| Compound | Space group | System | Functional | Remark | Result | experiment |
|---|---|---|---|---|---|---|
| ordered SrTe₀.₅S₀.₅ | R3̄m | - | r2SCANh | - | net magnetization 0.0 μB/atom | - |
| Ba₂ErNbO₆ | I4/m | hydrogen interstitial defect (Hᵢ) | r2SCAN, against HSE06's band edges | 4f levels left out | donor ionization energy 0.66 eV; acceptor ionisation energy (E_A − E_V) 3.89 eV; deepest defect level measured from the nearest band edge 0.66 eV; H⁺ interstitial formation energy at the top of the valence band (chemical potential from H₂ gas) -1.57 eV | - |
| Lu₂Hf₃N₆ | C2/m | - | r2SCAN | - | atomic volume 13 Å^3/atom | - |
| pyrite-type CdO₂ | - | - | HSE06 | - | net magnetization 0.0 μB/atom | - |
| HfTaOs₂ | Fm3̄m | - | r2SCAN+rVV10 | - | incompressibility 275 GPa | - |
| MgGa2Se4 | R-3m | - | HSE06+D3 | - | theoretical bandgap 1.4 eV | band gap 2.2 eV (290 K, optical absorption) |
| Ni₃Si₅P | Imm2 | - | r2SCAN | - | net magnetization 0.0 μB/atom | - |
| Sr₂AuAs | Fm3̄m | - | r2SCAN+rVV10 | - | formation energy from the elements -1.1 eV/atom | - |
| MgAl28O42 | P3 | neutral Al vacancy, Al-rich | r2SCAN | - | E_f 2.7 eV | - |
| ordered CuSe₀.₅S₀.₅ | Pna2₁ | (120)-oriented surface | r2SCAN | - | surface energy γ 0.5 J/m2 | - |
| EuTi16Ge15O48 | R3 | - | r2SCAN+U+rVV10 | the magnetic order is undecided | maximum local moment m_max 6.56 Bohr magnetons; magnetic polarization J 0.07 T; energy change from FM to the most stable non-FM ordering 0.0 meV per magnetic atom | - |
| Mn8CoPt7 | I4/mmm | - | r2SCAN | - | atomic volume 14 Å^3/atom | - |
| La₃In₅O₁₂ | Ia3̄d | - | r2SCAN | - | net magnetization 0.0 μB/atom | - |
| ZrTaC₂ | P6₃/mmc | - | r2SCAN | - | net magnetization 0.0 μB/atom | - |
| Li₁₀Ni₉Ta₄O₂₄ | P1 | - | r2SCAN | - | incompressibility 140 GPa | - |
| Tc3Co | Pmmn | - | r2SCAN | - | formation energy from the elements 0.0 eV/atom | - |
| TlVO₃ | Pbcm | - | r2SCAN+U | - | atomic volume 17 Å^3/atom | - |
| HgZnBeTe3 | C2221 | - | r2SCAN+rVV10 | - | incompressibility 51 GPa | - |
| SrUPt2 | Pmmn | interstitial H | r2SCAN | - | binding energy E_b of one inserted H atom 0.45 eV; ΔV_rel(H_i) 5.2 Å³; total magnetic moment of the cell with one extra H atom relative to the pristine cell 0.03 Bohr magnetons | - |
| K₂AgP | Cmcm | - | QSGW with the vertex | - | fundamental gap from vertex-corrected quasiparticle self-consistent GW 2.37 eV; E_g^dir (QSGW + vertex) 2.50 eV | - |
| Ca₄Al₆S₁₃ | I4̄3m | - | r2SCAN | - | net magnetization 0.0 μB/atom | - |
| Y₃Zr₂Sn₃ | P6₃/mcm | (0001)-oriented surface | r2SCAN | - | work function 3.2 eV | - |
| Y11CuGa20O48 | C2 | - | r2SCANh | - | theoretical bandgap 1.4 eV | - |
| MnHfMoO₇ | P3̄ | (0001)-oriented surface | HSE06, as a correction to r2SCAN+U+rVV10 | - | HSE06-calculated ionization energy (IE) 10.14 eV; hybrid-functional (HSE06) electron affinity at the most stable facet 6.45 eV | - |